Computed values

CuCoF6 (space group C2/m), silver replacing copper (Ag(Cu)), 1 in every 4 substituted / BEEF-vdW (remark: doubtful: it includes the strain energy of another functional's geometry) / substitution energy: 2.20 eV
HfZrS2Se2, sheet / r²SCAN (remark: doubtful) / electron affinity: 5.03 eV
Zn5Cd3Hg2Se2Te8 (space group Pm) / GGA-PBEsol / energy of mixing from Cd4HgSeTe4 and Zn4HgSeTe4 in the R3m structure: 3.087 meV/atom
InAu4 (space group I4/m) / PET-OMat-S (machine-learned potential) / volume: 18.7 Å³ per atom
Cu3Zr5 (space group P4/mmm), neutral missing copper atom (V(Cu)) (12-fold site), 32 atoms/cell / HISS (remark: doubtful: the cells may differ in a second way, such as a distortion that only some of them made, so their differences needn't come from the stated change) / density of states within about 0.4 eV of the Fermi level: 0.689 states/eV per atom
Sn3Si7 (space group Imm2), neutral missing silicon atom (V(Si)) (site 1 of 7), 30 atoms/cell / r²SCAN / mean outward shift of the defect site's first shell of neighbours: -0.190 Å / largest shift of a host atom: 0.366 Å
GaTaO4 (space group Pna21), (010) surface, 9.3 Å film / r²SCAN / computed band gap: 3.80 eV [experimental value: bulk GaTaO4 (P2/c): band gap 4.61 eV (powder, diffuse reflectance)]
PtRu3Y2Si4 (space group P-4m2), neutral missing silicon atom (V(Si)) (next to 2 Pt, 2 Ru and 1 Si), 30 atoms/cell / r²SCAN / mean outward shift of the defect site's first shell of neighbours: -0.020 Å / largest shift of a host atom: 0.078 Å
MoTa6, slab model of the (10-11) surface, approximately 8 Å thick, {653} in cubic notation, with hafnium replacing the outermost tantalum / HSE12s / computed band gap: 0.00 eV
Zn5CdS6 (space group R3), tellurium replacing sulfur (Te(S)) (site 4 of 4), 1 in every 12 substituted / HSE06 / computed widest gap near the Fermi level: 2.733 eV / computed gap between filled and empty levels: 2.733 eV
RuCa2Si2 (space group C2/m), (0 0 1) slab, d_slab = 8.8 Å / r²SCAN / computed band gap: 0.00 eV
PbInRh3S2 (space group R-3m), neutral missing sulfur atom (V(S)), 28 atoms/cell / AM05 / density of states within about 0.4 eV of the Fermi level: 0.430 states/eV per atom
CdPb3SSe3, 2D sheet / HISS (remark: doubtful) / ionization potential: 5.11 eV
AlAg3 (space group R-3m) / SG4 / density of states within about 0.2 eV of the Fermi level: 0.301 states/eV per atom
AlCu5Ni2Pt2 (space group C2) / EAM (force field) / bulk modulus: 139 GPa
Fe2HfF8 (space group I-42m) / r2SCAN+rVV10 / net magnetic moment: 0.73 μB per atom